Computed values

crystal & symmetry & case & method & remark & result & measured \\
\hline
PbCdSe$_2$ & P4/mmm, No. 123 & - & SCAN+rVV10 & - & DOS within ~0.2 eV of E$_F$ 0.137 states/eV per atom & - \\
CsBeCl3 & Cmc21 & - & PBEsol & - & V/N 29.0 Å³ per atom & - \\
Ca$_2$SrAs$_2$ & P$\bar{3}$m1, No. 164 & - & PET-OMAD-S (machine-learned potential) & without LO-TO splitting & highest phonon wavenumber at q = 0 (without LO–TO splitting) 215 cm^-1 & - \\
Al$_2$Pt$_2$La & P4/mmm, No. 123 & - & vdW-DF3-opt2 & - & lowest ω$_{opt}$(Γ) (< 0 if imaginary) 87.40 cm^-1 & - \\
NbTa$_2$C$_2$N & Cm, No. 8 & - & PBEsol & - & DOS within ~0.4 eV of E$_F$ 0.594 states/eV per atom; VRH shear modulus G 180.2 GPa; Young's modulus E in the Hill approximation 454.4 GPa; highest zone-center phonon frequency of the computed cell 616.5 cm^-1; formation energy referenced to the Amm2 phases of Ta$_2$NbN$_3$ and Ta$_2$NbC$_3$ -23.80 meV/atom; Poisson's ratio (Hill) 0.261 & - \\
Co$_2$AuLa & R3m, No. 160 & - & r²SCAN & - & net magnetization 0.70 μ_B/atom & - \\
Cr$_2$W & Fd$\bar{3}$m, No. 227 & - & r²SCAN & - & lowest ω$_{opt}$(Γ) (< 0 if imaginary) 98.04 cm^-1 & - \\
CuCa$_2$O$_3$ & Immm, No. 71 & -1% [100] uniaxial strain & optB88-vdW & - & DOS within ~0.2 eV of E$_F$ 0.120 states/eV per atom & - \\
Ac$_2$SrS$_2$H$_4$ & I4/mmm, No. 139 & - & PBEsol & - & Θ$_D$ (elastic) 320.3 K & - \\
Al$_3$Co$_2$Ag & P4/mmm, No. 123 & - & WC & - & V/N 12.9 Å³ per atom & - \\
ScAsS$_3$ & R3c, No. 161 & - & PBEsol & - & V/N 22.3 Å³ per atom & - \\
ordered In$_{0.5}$Al$_{0.5}$BN$_2$ & Pm, No. 6 & - & mTASK & - & conduction-band effective mass 0.34 mₑ & - \\
Sn$_2$AuSb & R$\bar{3}$m, No. 166 & - & HSE06 & - & V/N 25.8 Å³ per atom & - \\
Ba3STe2 & P-3m1 & - & PBEsol & - & conduction-band effective mass 0.37 mₑ & - \\
ordered GaAs$_{0.25}$Sb$_{0.75}$ & Pmm2, No. 25 & lattice fixed to that of In$_4$AsSb$_3$ & PBEsol & without LO-TO splitting & highest phonon wavenumber at q = 0 (without LO–TO splitting) 179 cm^-1 & - \\
VSc$_3$O$_4$Br$_4$ & Fmm2, No. 42 & - & HSE06+D3(BJ) & - & maximum atom-resolved spin moment 1.654 μ_B & - \\
Hg$_2$AsI$_2$ & P$\bar{1}$, No. 2 & at 8 gigapascals & TASK & - & computed energy gap 1.09 eV & - \\
Co$_3$Fe$_2$Ge & P$\bar{3}$m1, No. 164 & - & r²SCAN & - & V/N 11.6 Å³ per atom & - \\
AlTlS$_2$ & I$\bar{4}$m2, No. 119 & - & B3PW91 & - & computed direct gap E$_g$,dir 3.334 eV & - \\
ordered Sr$_{0.5}$Ca$_{0.5}$ZnTeO$_5$ & C2, No. 5 & - & AM05+U & - & conduction-band effective mass 0.37 mₑ & - \\
La2Hf2O5Se2 & I4/mmm & - & r²SCAN & - & ΔE$_f$ -3.37 eV per atom & - \\
K2NiF4-type ZnRb$_2$F$_4$ & - & - & HSE06 & - & computed direct gap E$_g$,dir 7.799 eV & - \\
ScAs3Se6 & R3m & - & PET-OMat-S+D3(BJ) (machine-learned potential) & - & second-order elastic constant C$_{44}$ 19.76 GPa; Poisson's ratio (Hill) 0.241 & - \\
WC-type MoN & - & - & vdW-DF2 & without LO-TO splitting & highest phonon wavenumber at q = 0 (without LO–TO splitting) 431 cm^-1 & - \\
ordered LiTlS$_{0.5}$Te$_{1.5}$ & C2, No. 5 & - & PBEsol & - & lowest ω$_{opt}$(Γ) (< 0 if imaginary) 35.63 cm^-1 & - \\
GaSn$_2$Zr & I4/mmm, No. 139 & - & PET-OMAD-S (machine-learned potential) & - & lowest ω$_{opt}$(Γ) (< 0 if imaginary) 83.17 cm^-1 & - \\
ordered In$_{0.25}$Ga$_{0.75}$Te$_{0.75}$S$_{0.25}$ & P3m1, No. 156 & at 1 gigapascals & rVV10 & without LO-TO splitting & highest phonon wavenumber at q = 0 (without LO–TO splitting) 275 cm^-1 & - \\
WTi$_2$ & I4/mmm, No. 139 & (001) biaxial strain, ε = +3% & HSE06 & - & lowest ω$_{opt}$(Γ) (< 0 if imaginary) 105.8 cm^-1 & - \\
chalcopyrite InCuSe$_2$ & - & - & PET-OMat-S (machine-learned potential) & without LO-TO splitting & highest phonon wavenumber at q = 0 (without LO–TO splitting) 197 cm^-1 & highest zone-centre phonon = 212 cm⁻¹ (unpolarised far-infrared reflectivity) \\
CuTaGe$_2$ & P4/mmm, No. 123 & - & r²SCAN & - & ρ$_{calc}$ 10.62 g/cc; average nearest-neighbour interatomic distance 2.723 Å; cell parameter a 4.176 Å; unit cell dimension c 3.495 Å; average distance from the Ge site to its 12 nearest neighbors 2.800 Å & - \\
Ir$_5$Fe & Cmmm, No. 65 & ε = +2.4% along [100], all other strain components zero & TPSS & - & DOS within ~0.4 eV of E$_F$ 1.058 states/eV per atom; maximum atom-resolved spin moment 2.758 μ_B & - \\
NaAg3HfSe4 & P-43m & - & PBEsol & - & computed direct gap E$_g$,dir 1.515 eV & - \\